DFT results

crystal & symmetry & case & expt. & method & result \\
\hline
hexagonal-diamond Ge & P63/mmc & at 3 GPa & Ge (P63/mmc): a = 3.986, c = 6.577 Å (nanostructure, synchrotron X-ray diffraction); Ge (diamond type, Fd-3m) at ambient pressure: density = 5.35 g/cm³ & PBEsol & unit-cell edge length a 3.942 Å; unit cell dimension c 6.499 Å; D$_{calc}$ 5.516 g/cc; nearest-neighbor distance averaged over all atoms 2.418 Å; shortest center-to-vertex distance in the Ge coordination polyhedron 2.418 Å; maximum first-shell bond length around germanium 2.432 Å \\
TaVMoC$_{2}$ & R3m, No. 160 & - & - & PET-OMat-S (machine-learned potential) & ΔE$_{f}$ -0.43 eV atom⁻¹ \\